{"compound": "tetragonal dinickel boride", "space_group": "I4/mcm, tetragonal", "method": "PET-OMat-S (machine-learned potential)", "enthalpy of formation [eV atom⁻¹]": -0.28, "experiment": "formation enthalpy = -63.8 kJ/mol (tetragonal, 298 K)"}
{"compound": "monoclinic LiBiCl4", "space_group": "C2/m, monoclinic", "method": "PBE+D3", "remark": "doubtful: it includes the strain energy of another functional's geometry", "enthalpy of formation [eV atom⁻¹]": -1.35}
{"compound": "Na7Al3O8", "space_group": "P-1", "method": "PBEsol", "enthalpy of formation [eV atom⁻¹]": -2.18}
{"compound": "LiMgPdSn-type RuFeCoSi", "method": "MACE-MPA-0 (machine-learned potential)", "enthalpy of formation [eV atom⁻¹]": -0.32}
{"compound": "ilmenite-type LiTaO3", "space_group": "R-3", "method": "SevenNet-0 (machine-learned potential)", "enthalpy of formation [eV atom⁻¹]": -2.71, "experiment": "LiTaO3 (rhombohedral, R3c): formation enthalpy = -1416 kJ/mol, or -2.935 eV/atom (powder, 298 K, oxide melt solution calorimetry with thermochemical cycle)"}
{"compound": "tetragonal FeCoNi", "space_group": "I4mm, tetragonal", "method": "r2SCAN", "remark": "doubtful: it includes the strain energy of another functional's geometry", "enthalpy of formation [eV atom⁻¹]": -0.03}
{"compound": "MoPBr", "space_group": "R3m", "method": "PBE+D3(BJ)", "enthalpy of formation [eV atom⁻¹]": -0.32}
{"compound": "hexagonal ordered AlTe0.5Se0.5", "space_group": "P-6m2, hexagonal", "method": "PBE+D3(BJ)", "enthalpy of formation [eV atom⁻¹]": -0.44}
{"compound": "orthorhombic Cu2Ag2In3Sn", "space_group": "Pmm2, orthorhombic", "method": "RPBE", "remark": "doubtful: it includes the strain energy of another functional's geometry", "enthalpy of formation [eV atom⁻¹]": 0.04}
{"compound": "orthorhombic Cs2SiAsP", "space_group": "Ima2, orthorhombic", "method": "PBEsol", "enthalpy of formation [eV atom⁻¹]": -0.50}
{"compound": "Hf3Si3N8", "space_group": "C2", "method": "PBEsol", "enthalpy of formation [eV atom⁻¹]": -1.35}
{"compound": "Sn2SSe", "space_group": "R-3m", "method": "optB86b-vdW", "remark": "doubtful: it includes the strain energy of another functional's geometry", "enthalpy of formation [eV atom⁻¹]": -0.54}